[DFT (r2SCAN)] Ba2Bi3 (Immm), +2% biaxial strain in the (001) plane: calculated electronic band gap = 0.00 eV [experiment: unstrained Ba2Bi3 (Immm): band gap 0 eV (a metal, no gap)]
[HISS] NbZnI₄ (C2/m), on the lattice of NbCdI4: calculated electronic band gap = 0.00 eV
[DFT (LDA)] NbNi2 (Cmcm), +1.6% biaxial strain in the (001) plane, other dimensions held: calculated electronic band gap = 0.00 eV
[PBEsol+DMFT] Hf₃NbAl₂C₂ (P3m1): calculated electronic band gap = 0.00 eV
[hybrid DFT (HSE06)] V4As2CN (P-3m1): calculated electronic band gap = 0.00 eV
[hybrid DFT (HSE06)] Cd₃Mg₃Se₅Te (P3m1): calculated electronic band gap = 1.80 eV
[hybrid DFT (HSE06)] CsK₂Br₃ (P3̄m1): calculated electronic band gap = 5.46 eV
[hybrid DFT (HSE06)] Ta₂CoAl₃ (R3̄m), at 10 GPa: calculated electronic band gap = 0.00 eV
[HSEsol] Ta₄ZnC₂P (P6̄m2): calculated electronic band gap = 0.00 eV
[r2SCAN+D3(BJ)] TaGa (Cmcm): calculated electronic band gap = 0.00 eV
[LDA+U+SOC] GdOs₂Si₂ (I4/mmm): calculated electronic band gap = 0.00 eV
[hybrid DFT (HSE06)] LaTiRh₂Zn (I4̄m2): calculated electronic band gap = 0.00 eV
[HISS] PtRh (Pmmn): calculated electronic band gap = 0.00 eV
[hybrid DFT (HSE06)] SmBi₂O₄Br (P4/mmm): calculated electronic band gap = 0.00 eV
[r2SCAN-L] PdNiO₂ (R3̄m): calculated electronic band gap = 0.00 eV
[M05-2X] CaAgAs (F4̄3m), on the lattice of CaAgSb: calculated electronic band gap = 2.12 eV
[optPBE-vdW] Sc₄Zn₃Al (R3̄m): calculated electronic band gap = 0.00 eV
[revM06] GaAlBAs₃ (Imm2): calculated electronic band gap = 2.80 eV
[hybrid DFT (HSE06)] YCuZn (Cmcm): calculated electronic band gap = 0.00 eV
[hybrid DFT (HSE06)] Cd₅SSe₃Te (R3m), +2.4% uniaxial strain along [11-20]: calculated electronic band gap = 0.74 eV
[hybrid DFT (HSE06)] NaBa₄CuC₂O₁₀ (I4̄2m), at 12 GPa: calculated electronic band gap = 3.04 eV
[DFT (PBEsol)] TaMoPd₂ (Cmmm): calculated electronic band gap = 0.00 eV
[DFT (LDA)] Mo₃PtS₇Te (P3m1): calculated electronic band gap = 0.00 eV
[evGW0@PBEsol] zinc indium selenide (ZnIn₂Se₄) (P4̄2m), -2% biaxial strain in the (001) plane: calculated electronic band gap = 1.86 eV [experiment: unstrained ZnIn2Se4 (phase not stated): band gap 1.82 eV (one of three discrepant reported values)]
[hybrid DFT (HSE06)] Ag₂ScBO₄ (I4̄): calculated electronic band gap = 2.38 eV
[MS2] LiYSeTe (R3m): calculated electronic band gap = 1.37 eV
[MN15-L] calcium thioaluminate (CaAl₂S₄) (Cccm): calculated electronic band gap = 3.65 eV [experiment: CaAl2S4 (Fddd): band gap 4.63 eV (single crystal, 300 K, optical energy gap)]
[DD-r2SCANH] KTlS2 (I4/mcm): calculated electronic band gap = 2.81 eV
[hybrid DFT (HSE06)] CsLiSe (P-6m2): calculated electronic band gap = 3.11 eV
[hybrid DFT (HSE06)] Zn₂PBr (I4̄2d), -0.5% uniaxial strain along [001]: calculated electronic band gap = 2.84 eV
[HSE06+D3] GaCl₂I (C2/m), at 3 GPa: calculated electronic band gap = 4.07 eV
[sX-LDA] Na₂AgTlBr₃Cl₃ (P1) (remark: doubtful: the cell may not be fully relaxed): calculated electronic band gap = 1.61 eV